First-principles data

When hexagonal BaAuSi (space group P63/mmc) is calculated with r2SCAN, the surface energy of the most stable facet and termination is 0.56 J/m2.

When the (11-20) surface of RbBeAs (space group P63/mmc) is calculated with r2SCAN+rVV10, the γ_surf is 0.55 J/m2.

When tetragonal Ra2BaZrO5 (space group P4/mmm) is calculated with r2SCAN, the calculated minimum direct band gap is 3.08 eV.

We ran RPBE adsorption energies and vibrations in a desorption rate by detailed balance on Pt3Ge/Ru(0001) at −1.5% strain, 250 °C and found that its thermal desorption temperature is 205 K.

When trigonal BiSiI (space group P3m1) is calculated with HSE06, the calculated minimum direct band gap is 0.75 eV.

We ran r2SCAN on L12 Fe3Ga and found that its mass density is 8.16 g/cc, its ΔE vs. competing phases is -30 meV per atom, its cohesive energy is 4.33 eV/atom and its total density of states (TDOS) at E_F is 0.39 per eV per atom.

When orthorhombic ordered Mg0.25Zn0.75Te (space group Pnma) is calculated with HSE06, the calculated E_gap is 2.44 eV. In experiments on Mg0.25Zn0.75Te (alloy, F-43m), the band gap is 2.4 eV (UV-vis-NIR transmittance).

We ran HSE06 on α-cadmium chromate and found that its calculated E_gap is 3.50 eV.

When tetragonal Sr2MgGe2O7 (space group P-421m) is calculated with PBEsol, the mass density is 4.29 g/cc.

When hexagonal CsInO2 (space group P63/mmc) is calculated with DD-r2SCANH with spin-orbit coupling, the calculated E_gap is 4.62 eV.

We ran r2SCAN+rVV10 on the tetragonal LiOsP(001) surface (space group P4/nmm) and found that its γ_surf is 0.63 J/m2.

When tetragonal Cu4TiS4 (space group I-42m) is calculated with r2SCAN+rVV10, the magnetization M is 0.00 Bohr magnetons per atom.